Simulation summary

* trigonal W₂S₃Se in P3̄m1, #164, P3̄m1 ordered phase, 5% dissimilar pairs: GFN1-xTB (tight binding) mean atomic volume 17 Å^3/atom
* tetragonal Sr₂TiSnO₆ in P4/mmm, #123, pressure: 2 GPa: PET-MAD-S 1.6 (machine-learned potential) mean atomic volume 13 Å^3/atom
* zinc-blende ZnS in F-43m: PBE mean atomic volume 21 Å^3/atom; vs expt.: volume = 19.78 Å³/atom (diffraction)
* rhombohedral CoMo₃ in R3̄m, #166: PBE (remark: not the ground state) mean atomic volume 15 Å^3/atom
* tetragonal PdCu₂AuSn₂ in I4mm, #107: PBE mean atomic volume 18 Å^3/atom
* CoPd2Ni3 in Amm2, -1.2% biaxial strain in the (001) plane: EAM (force field) mean atomic volume 12 Å^3/atom
* triclinic Ag₂PbP₂O₇ in P1̄, #2, -2% axial strain in the [100] direction: SevenNet-l3i5 (machine-learned potential) mean atomic volume 15 Å^3/atom; vs expt.: unstrained Ag2PbP2O7 (P-1): volume = 14.17 Å³/atom (diffraction)
* GeSi3 in P3m1, -0.8% uniaxial strain along [0001]: Tersoff (force field) mean atomic volume 21 Å^3/atom
* Bi2CdS4 in I-42d: PET-OMAD-S (machine-learned potential) mean atomic volume 26 Å^3/atom
* rhombohedral SnSi₄C₅ in R3m, #160, +0.8% axial strain in the [0001] direction: GFN1-xTB (tight binding) mean atomic volume 12 Å^3/atom
* hexagonal Nd₂Co₄Ni₃C₃ in P6/mmm, #191: PBE mean atomic volume 12 Å^3/atom
* trigonal AlSbO₄ in P3₂21, #154: SevenNet-l3i5 (machine-learned potential) mean atomic volume 16 Å^3/atom
* Cu2ClBr in P3m1: vdW-DF-C09 mean atomic volume 21 Å^3/atom
* monoclinic EuCaMn₄P₄ in P2/m, #10, (001)-plane biaxial strain: -0.8%: MACE-MPA-0 (machine-learned potential) mean atomic volume 17 Å^3/atom
* B2 AuMn in Pm-3m: PBE (remark: not the ground state) mean atomic volume 17 Å^3/atom
* tetragonal ThGa₂ in I4₁/amd, #141: r²SCAN mean atomic volume 22 Å^3/atom; vs expt.: volume = 22.10 Å³/atom (diffraction)
* antifluorite Rb₂Te in Fm3̄m, #225: SevenNet-0 (machine-learned potential) mean atomic volume 53 Å^3/atom
* trigonal Ba₃CdTa₂O₉ in P3̄m1, #164, (0001)-plane biaxial strain: +0.75%: SevenNet-0 (machine-learned potential) mean atomic volume 15 Å^3/atom
* Al4C2TeSe in R3m: PET-OMAD-S (machine-learned potential) mean atomic volume 18 Å^3/atom
* NaBaCeAsO6 in F-43m: PBEsol mean atomic volume 14 Å^3/atom
* monoclinic InGaAlP₃ in Cm, #8: PET-OMat-S+D3(BJ) (machine-learned potential) mean atomic volume 22 Å^3/atom
* NiCu2 in I4/mmm: rev-vdW-DF2 mean atomic volume 11 Å^3/atom
* antifluorite Li₂S in Fm3̄m, #225: LDA mean atomic volume 14 Å^3/atom; vs expt.: volume = 15.62 Å³/atom (diffraction)
* zeta′-Au₅Sn: LDA mean atomic volume 18 Å^3/atom; vs expt.: volume = 17.88 Å³/atom (diffraction)